First-principles data

We ran hybrid DFT (HSE06) on a nanosheet of ordered MoS₁.₅Se₀.₅ in P2₁/m, No. 11 (2-layer-thick film) and found that its ionization energy is 6.1 eV.
When a (0 0 1)-oriented surface of rutile (titania) (d_slab = 8.9 Å) is calculated with DFT-PBEsol, the ionization energy is 6.4 eV. Experimentally, it has an ionisation energy of 7.57 eV (single crystal, (001) face, UPS work function plus XPS valence-band edge).
We ran DFT-PBEsol on a (0 0 1)-oriented surface of AlTaO₄ (aluminium tantalate) in C2/m, No. 12 (d_slab = 18.5 Å) and found that its ionization energy is 6.9 eV.
When a (112̄0)-oriented surface of PbCdSSe in R3m, No. 160 (d_slab = 6.3 Å) is calculated with r2SCAN+rVV10, the ionization energy is 5.6 eV.
We ran rev-vdW-DF2 on a nanosheet of SnPbO₂ in P4/nmm, No. 129 (4-layer-thick film) and found that its ionization energy is 4.9 eV.
We ran hybrid DFT (HSE06) on a sheet of Ga2SeS in P3m1 (1 layer) (remark: doubtful) and found that its ionization energy is 6.7 eV.
We ran PBE+D3(BJ) on a nanosheet of ordered WS₀.₅Se₁.₅ in P2/m, No. 10 (2-layer-thick film) and found that its ionization energy is 5.2 eV.
When a slab cut parallel to the (112̄0) plane of ordered GaAs₀.₅Sb₀.₅ (~8 Å slab cut parallel to {110} of the cubic parent structure, with P occupying the outermost As sites) is calculated with DFT-PBEsol, the ionization energy is 4.8 eV.
We ran DFT-PBEsol on a sheet of VCrBr3Cl3 (remark: doubtful) and found that its ionization energy is 5.6 eV.
When a (1 0 0)-oriented surface of MnSeO₃ (manganese selenite) in Pnma, No. 62 (d_slab = 6.0 Å) is calculated with DFT-PBEsol (remark: not the ground state), the ionization energy is 5.2 eV.
We ran PBEsol+D3(BJ) on a nanosheet of h-gallium(II) telluride (4-layer-thick film) and found that its ionization energy is 4.4 eV. As measured, GaTe (C2/m) has an ionisation energy of 4.95 eV.
When a (112̄0)-oriented surface of ordered Ga₀.₂Al₀.₈As in R3m, No. 160 (d_slab = 8.1 Å) is calculated with DFT-PBE, the ionization energy is 5.3 eV.